According to SOGGA, Ni<sub>4</sub>Cu<sub>3</sub>Zn (I4/mmm) (remark: doubtful: it includes the strain energy of another functional's geometry) has an E<sub>f</sub> of -0.03 eV per atom.
According to PET-OMat-S (machine-learned potential), Mg8SiGe3 (Pm-3m) has an E<sub>f</sub> of -0.24 eV per atom.
At the r2SCAN+SOC level, Ta<sub>3</sub>NbPt<sub>8</sub> (Immm) (remark: doubtful: it includes the strain energy of another functional's geometry) shows an E<sub>f</sub> of -0.77 eV per atom.
At the MACE-MPA-0 (machine-learned potential) level, NiIn2 (Fddd) shows an E<sub>f</sub> of -0.14 eV per atom.
At the vdW-DF-cx level, Ta<sub>2</sub>Rh<sub>3</sub> (Fdd2) (remark: doubtful: it includes the strain energy of another functional's geometry) shows an E<sub>f</sub> of -0.47 eV per atom.
Experimentally, IrF3 (R-3c) has a formation enthalpy of -1013 kJ/mol for Ir2F6 (0 K). According to HSE06, IrF3 (R-3c) has an E<sub>f</sub> of -1.50 eV per atom.
According to r2SCAN, Hf<sub>2</sub>Zr<sub>10</sub>AlGaSb<sub>4</sub> (Imm2) has an E<sub>f</sub> of -0.70 eV per atom.
At the MACE-MPA-0 (machine-learned potential) level, SrPdP (Amm2) shows an E<sub>f</sub> of -1.02 eV per atom.
According to PET-OMat-S (machine-learned potential), Ba<sub>4</sub>CuZn (P4/mmm) has an E<sub>f</sub> of -0.05 eV per atom.
According to HSE06, V<sub>5</sub>Ru<sub>6</sub>Zn (Cmmm) (remark: doubtful: it includes the strain energy of another functional's geometry) has an E<sub>f</sub> of -0.42 eV per atom.
At the vdW-DF-cx level, Cs<sub>2</sub>HfCl<sub>5</sub>I (I4mm) shows an E<sub>f</sub> of -2.26 eV per atom.
According to r2SCAN, Co<sub>6</sub>Al<sub>5</sub>Ga<sub>3</sub> (Pm) has an E<sub>f</sub> of -0.33 eV per atom.
At the HSE06 level, ullmannite-type IrSbSe (P2<sub>1</sub>3) shows an E<sub>f</sub> of -0.68 eV per atom.
According to r2SCAN+SOC, TiNbMo<sub>4</sub> (Cmmm) (remark: doubtful: it includes the strain energy of another functional's geometry) has an E<sub>f</sub> of -0.15 eV per atom.
According to optPBE-vdW, Hf<sub>3</sub>TiS<sub>2</sub>Se<sub>6</sub> (C2/m) (remark: doubtful: it includes the strain energy of another functional's geometry) has an E<sub>f</sub> of -1.39 eV per atom.
At the HSE06 level, HgSbTeI (Cm) shows an E<sub>f</sub> of -0.28 eV per atom.